- KSrBiO₃ (space group P3̄), temperature: 300: Boltzmann equation in PET-MAD, on a structure that the potential relaxed and DFT didn't wave-like tunneling fraction of κ_L at room temperature from the Boltzmann transport equation with a machine learning potential 26 %, fraction of the scattering of heat-carrying phonons arising from four-phonon (4ph) processes at room temperature in a Boltzmann transport calculation with a machine learning interatomic potential (MLIP) 17 %, Λ at κ_cum/κ_L = 0.5 (MLP-based phonon BTE, 300 K) 6.2 nm
- CsZnGaSe3 (space group Amm2), temperature: 300: Boltzmann equation in PET-MAD, on a structure that the potential relaxed and DFT didn't wave-like tunneling fraction of κ_L at room temperature from the Boltzmann transport equation with a machine learning potential 25 %, fraction of the scattering of heat-carrying phonons arising from four-phonon (4ph) processes at room temperature in a Boltzmann transport calculation with a machine learning interatomic potential (MLIP) 17 %, Λ at κ_cum/κ_L = 0.5 (MLP-based phonon BTE, 300 K) 7.6 nm
- PbBeGeO₄ (space group Pnma), temperature: 300: Boltzmann equation in PET-MAD, on a structure that the potential relaxed and DFT didn't wave-like tunneling fraction of κ_L at room temperature from the Boltzmann transport equation with a machine learning potential 9 %, fraction of the scattering of heat-carrying phonons arising from four-phonon (4ph) processes at room temperature in a Boltzmann transport calculation with a machine learning interatomic potential (MLIP) 5 %, Λ at κ_cum/κ_L = 0.5 (MLP-based phonon BTE, 300 K) 15.0 nm
- Na₂NiO₃ (space group C2/m), temperature: 300: Boltzmann equation in PET-MAD, on a structure that the potential relaxed and DFT didn't wave-like tunneling fraction of κ_L at room temperature from the Boltzmann transport equation with a machine learning potential 5 %, fraction of the scattering of heat-carrying phonons arising from four-phonon (4ph) processes at room temperature in a Boltzmann transport calculation with a machine learning interatomic potential (MLIP) 17 %, Λ at κ_cum/κ_L = 0.5 (MLP-based phonon BTE, 300 K) 20.5 nm
- LiBiF4 (space group I41/a), temperature: 300: Boltzmann equation in PET-MAD, on a structure that the potential relaxed and DFT didn't wave-like tunneling fraction of κ_L at room temperature from the Boltzmann transport equation with a machine learning potential 27 %, fraction of the scattering of heat-carrying phonons arising from four-phonon (4ph) processes at room temperature in a Boltzmann transport calculation with a machine learning interatomic potential (MLIP) 14 %, Λ at κ_cum/κ_L = 0.5 (MLP-based phonon BTE, 300 K) 14.2 nm
- BaIn₄P₄ (space group P3̄m1), temperature: 300: Boltzmann equation in PET-MAD, on a structure that the potential relaxed and DFT didn't wave-like tunneling fraction of κ_L at room temperature from the Boltzmann transport equation with a machine learning potential 1 %, fraction of the scattering of heat-carrying phonons arising from four-phonon (4ph) processes at room temperature in a Boltzmann transport calculation with a machine learning interatomic potential (MLIP) 10 %, Λ at κ_cum/κ_L = 0.5 (MLP-based phonon BTE, 300 K) 85.9 nm
- wolframite-type GaTaO₄, temperature: 300: Boltzmann equation in PET-MAD, on a structure that the potential relaxed and DFT didn't wave-like tunneling fraction of κ_L at room temperature from the Boltzmann transport equation with a machine learning potential 5 %, fraction of the scattering of heat-carrying phonons arising from four-phonon (4ph) processes at room temperature in a Boltzmann transport calculation with a machine learning interatomic potential (MLIP) 4 %, Λ at κ_cum/κ_L = 0.5 (MLP-based phonon BTE, 300 K) 30.4 nm
- Ag₂ZnSiO₄ (space group P2/c), temperature: 300: Boltzmann equation in PET-MAD, on a structure that the potential relaxed and DFT didn't wave-like tunneling fraction of κ_L at room temperature from the Boltzmann transport equation with a machine learning potential 5 %, fraction of the scattering of heat-carrying phonons arising from four-phonon (4ph) processes at room temperature in a Boltzmann transport calculation with a machine learning interatomic potential (MLIP) 17 %, Λ at κ_cum/κ_L = 0.5 (MLP-based phonon BTE, 300 K) 16.9 nm
- Nd₂LuIn₃O₉ (space group P6₃cm), temperature: 300: Boltzmann equation in PET-OMat, on a structure that the potential relaxed and DFT didn't wave-like tunneling fraction of κ_L at room temperature from the Boltzmann transport equation with a machine learning potential 4 %, fraction of the scattering of heat-carrying phonons arising from four-phonon (4ph) processes at room temperature in a Boltzmann transport calculation with a machine learning interatomic potential (MLIP) 4 %, Λ at κ_cum/κ_L = 0.5 (MLP-based phonon BTE, 300 K) 84.7 nm
- KBa₄Bi₃ (space group P6₃22), temperature: 300: Boltzmann equation in PET-MAD, on a structure that the potential relaxed and DFT didn't wave-like tunneling fraction of κ_L at room temperature from the Boltzmann transport equation with a machine learning potential 19 %, fraction of the scattering of heat-carrying phonons arising from four-phonon (4ph) processes at room temperature in a Boltzmann transport calculation with a machine learning interatomic potential (MLIP) 11 %, Λ at κ_cum/κ_L = 0.5 (MLP-based phonon BTE, 300 K) 23.5 nm
- K2Sr2OI4 (space group Ibam), temperature: 300: Boltzmann equation in PET-MAD, on a structure that the potential relaxed and DFT didn't wave-like tunneling fraction of κ_L at room temperature from the Boltzmann transport equation with a machine learning potential 27 %, fraction of the scattering of heat-carrying phonons arising from four-phonon (4ph) processes at room temperature in a Boltzmann transport calculation with a machine learning interatomic potential (MLIP) 18 %, Λ at κ_cum/κ_L = 0.5 (MLP-based phonon BTE, 300 K) 2.9 nm
- Sr₃GeO (space group Pnma), temperature: 300: Boltzmann equation in PET-MAD, on a structure that the potential relaxed and DFT didn't wave-like tunneling fraction of κ_L at room temperature from the Boltzmann transport equation with a machine learning potential 13 %, fraction of the scattering of heat-carrying phonons arising from four-phonon (4ph) processes at room temperature in a Boltzmann transport calculation with a machine learning interatomic potential (MLIP) 10 %, Λ at κ_cum/κ_L = 0.5 (MLP-based phonon BTE, 300 K) 9.9 nm
- NaYbSb (space group F-43m), temperature: 300: Boltzmann equation in PET-OMat, on a structure that the potential relaxed and DFT didn't wave-like tunneling fraction of κ_L at room temperature from the Boltzmann transport equation with a machine learning potential 1 %, fraction of the scattering of heat-carrying phonons arising from four-phonon (4ph) processes at room temperature in a Boltzmann transport calculation with a machine learning interatomic potential (MLIP) 12 %, Λ at κ_cum/κ_L = 0.5 (MLP-based phonon BTE, 300 K) 108.5 nm
- AlTaO4 (space group P2/c), temperature: 300: Boltzmann equation in PET-MAD, on a structure that the potential relaxed and DFT didn't wave-like tunneling fraction of κ_L at room temperature from the Boltzmann transport equation with a machine learning potential 4 %, fraction of the scattering of heat-carrying phonons arising from four-phonon (4ph) processes at room temperature in a Boltzmann transport calculation with a machine learning interatomic potential (MLIP) 3 %, Λ at κ_cum/κ_L = 0.5 (MLP-based phonon BTE, 300 K) 34.6 nm
- FeTe₂ (space group Pa3̄), temperature: 300: Boltzmann equation in PET-MAD, on a structure that the potential relaxed and DFT didn't wave-like tunneling fraction of κ_L at room temperature from the Boltzmann transport equation with a machine learning potential 2 %, fraction of the scattering of heat-carrying phonons arising from four-phonon (4ph) processes at room temperature in a Boltzmann transport calculation with a machine learning interatomic potential (MLIP) 2 %, Λ at κ_cum/κ_L = 0.5 (MLP-based phonon BTE, 300 K) 77.0 nm, lattice thermal conductivity along the a axis at room temperature from the Boltzmann transport equation with a machine learning interatomic potential 11.80 W/(m·K), lattice thermal conductivity κ_b at room temperature from BTE calculations with an ML potential 11.80 W/(m·K), κ_ph ∥ c (300 K, BTE, ML potential) 11.80 W/(m·K) [experiment: FeTe2 (Pnnm): thermal conductivity 3.36 W/(m K) (polycrystal, 300 K, measured total)]
- Y₃BN₃F₃ (space group P6₃/m), temperature: 300: Boltzmann equation in PET-MAD, on a structure that the potential relaxed and DFT didn't wave-like tunneling fraction of κ_L at room temperature from the Boltzmann transport equation with a machine learning potential 7 %, fraction of the scattering of heat-carrying phonons arising from four-phonon (4ph) processes at room temperature in a Boltzmann transport calculation with a machine learning interatomic potential (MLIP) 5 %, Λ at κ_cum/κ_L = 0.5 (MLP-based phonon BTE, 300 K) 27.7 nm
- BaPtI6 (space group C2/c), temperature: 300: Boltzmann equation in PET-OMAD, on a structure that the potential relaxed and DFT didn't wave-like tunneling fraction of κ_L at room temperature from the Boltzmann transport equation with a machine learning potential 31 %, fraction of the scattering of heat-carrying phonons arising from four-phonon (4ph) processes at room temperature in a Boltzmann transport calculation with a machine learning interatomic potential (MLIP) 14 %, Λ at κ_cum/κ_L = 0.5 (MLP-based phonon BTE, 300 K) 8.5 nm
- K₂Pd₃Se₄ (space group Fddd), temperature: 300: Boltzmann equation in PET-MAD, on a structure that the potential relaxed and DFT didn't wave-like tunneling fraction of κ_L at room temperature from the Boltzmann transport equation with a machine learning potential 15 %, fraction of the scattering of heat-carrying phonons arising from four-phonon (4ph) processes at room temperature in a Boltzmann transport calculation with a machine learning interatomic potential (MLIP) 17 %, Λ at κ_cum/κ_L = 0.5 (MLP-based phonon BTE, 300 K) 7.0 nm
- CuGa₃P₂S₂ (space group Pmn2₁), temperature: 300: Boltzmann equation in PET-MAD, on a structure that the potential relaxed and DFT didn't wave-like tunneling fraction of κ_L at room temperature from the Boltzmann transport equation with a machine learning potential 2 %, Λ at κ_cum/κ_L = 0.5 (MLP-based phonon BTE, 300 K) 192.4 nm
- CaCl2-type CaBr2 (space group Pnnm), temperature: 300: Boltzmann equation in PET-MAD, on a structure that the potential relaxed and DFT didn't wave-like tunneling fraction of κ_L at room temperature from the Boltzmann transport equation with a machine learning potential 9 %, fraction of the scattering of heat-carrying phonons arising from four-phonon (4ph) processes at room temperature in a Boltzmann transport calculation with a machine learning interatomic potential (MLIP) 23 %, Λ at κ_cum/κ_L = 0.5 (MLP-based phonon BTE, 300 K) 4.7 nm
- KLuO₂ (space group R3̄m), temperature: 300: Boltzmann equation in PET-MAD, on a structure that the potential relaxed and DFT didn't wave-like tunneling fraction of κ_L at room temperature from the Boltzmann transport equation with a machine learning potential 2 %, fraction of the scattering of heat-carrying phonons arising from four-phonon (4ph) processes at room temperature in a Boltzmann transport calculation with a machine learning interatomic potential (MLIP) 10 %, Λ at κ_cum/κ_L = 0.5 (MLP-based phonon BTE, 300 K) 33.0 nm
- MgAlRhO4 (space group Imma), temperature: 300: Boltzmann equation in PET-MAD, on a structure that the potential relaxed and DFT didn't wave-like tunneling fraction of κ_L at room temperature from the Boltzmann transport equation with a machine learning potential 1 %, fraction of the scattering of heat-carrying phonons arising from four-phonon (4ph) processes at room temperature in a Boltzmann transport calculation with a machine learning interatomic potential (MLIP) 3 %, Λ at κ_cum/κ_L = 0.5 (MLP-based phonon BTE, 300 K) 121.0 nm
- Mg₂HfTiN₄ (space group R3̄m), temperature: 300: Boltzmann equation in PET-MAD, on a structure that the potential relaxed and DFT didn't wave-like tunneling fraction of κ_L at room temperature from the Boltzmann transport equation with a machine learning potential 13 %, fraction of the scattering of heat-carrying phonons arising from four-phonon (4ph) processes at room temperature in a Boltzmann transport calculation with a machine learning interatomic potential (MLIP) 15 %, Λ at κ_cum/κ_L = 0.5 (MLP-based phonon BTE, 300 K) 8.0 nm
- RuP₂ (space group Pnnm), temperature: 300, grain: 50: Boltzmann equation in PET-MAD, on a structure that the potential relaxed and DFT didn't wave-like tunneling fraction of κ_L at room temperature from the Boltzmann transport equation with a machine learning potential 0.0 %, fraction of the scattering of heat-carrying phonons arising from four-phonon (4ph) processes at room temperature in a Boltzmann transport calculation with a machine learning interatomic potential (MLIP) 5 %, Λ at κ_cum/κ_L = 0.5 (MLP-based phonon BTE, 300 K) 51.5 nm, average lattice thermal conductivity at room temperature for a grain size of 50 nm (BTE, machine-learning potential) 10.84 W/(m·K)